{"formula": "WCrO6", "case": "sheet", "xc": "PBEsol", "remark": "doubtful", "electron affinity χ [eV]": 8.02}
{"formula": "In3N8Sc5", "sg": "Pmm2", "case": "+0.8% uniaxial strain parallel to [010]", "xc": "PW91", "electron band mass [m_0]": 0.34}
{"formula": "BIn2P3", "sg": "P3m1", "xc": "PBEsol", "bulk modulus K [GPa]": 78}
{"formula": "HgLiMg2", "sg": "Fm-3m", "case": "at the lattice parameters of LiMg2Tl", "xc": "rSCAN", "density of states within about 0.2 eV of the Fermi energy [states/eV per atom]": 0.251, "average Fermi velocity [10⁵ m/s]": 11.54}
{"formula": "BaSrTi2O6", "sg": "Fm-3m", "case": "+1.5% biaxial strain in the (001) plane", "xc": "r2SCAN", "remark": "doubtful", "reciprocal of the direction-averaged inverse hole effective mass [m_0]": 1.192}
{"formula": "SSeSn2", "case": "free-standing 2D crystal", "xc": "r2SCAN", "electron affinity χ [eV]": 3.15}
{"formula": "AsGe2SbTe5", "sg": "P3m1", "xc": "rev-vdW-DF2", "atomic volume [Å^3/atom]": 28.8}
{"formula": "CrGe3Y", "sg": "P6_3/mmc", "case": "ferromagnetic order", "xc": "WC", "net magnetization [μB/atom]": 0.26}
{"formula": "N2TiW", "sg": "Pmm2", "xc": "PBEsol", "ΔHf [eV per atom]": -1.25}
{"formula": "AsCoRu", "sg": "Pnma", "xc": "PBE", "net magnetization [μB/atom]": 0.20}
{"formula": "GeSi14Sn", "sg": "P-42m", "case": "ε_biax = -1.6% in the (001) plane", "xc": "HSE06@PBE", "computed lowest direct band-gap energy E_dir [eV]": 0.746}
{"formula": "calcite-type magnesium carbonate", "xc": "SevenNet-l3i5 (machine-learned potential)", "atomic volume [Å^3/atom]": 9.6, "observed": "volume 9.32 Å³/atom (diffraction)"}
{"formula": "Pb3STe2", "sg": "I4/mmm", "case": "ε_biax = +0.8% in the (001) plane", "xc": "PET-OMat-S (machine-learned potential)", "energy relative to the unstrained structure [meV atom⁻¹]": 1.367, "half-trace of the in-plane stress tensor (compression negative) [GPa]": 0.816}
{"formula": "CoZn5O6", "sg": "P3m1", "xc": "LDA", "highest spin moment of any atom [μB]": 2.373}
{"formula": "As2GaIn2Sb", "sg": "Imm2", "xc": "PBE", "atomic volume [Å^3/atom]": 29.5}
{"formula": "MoW", "sg": "Cmmm", "xc": "PBE", "remark": "without LO-TO splitting", "highest phonon wavenumber at q = 0 (without LO–TO splitting) [cm⁻¹]": 242}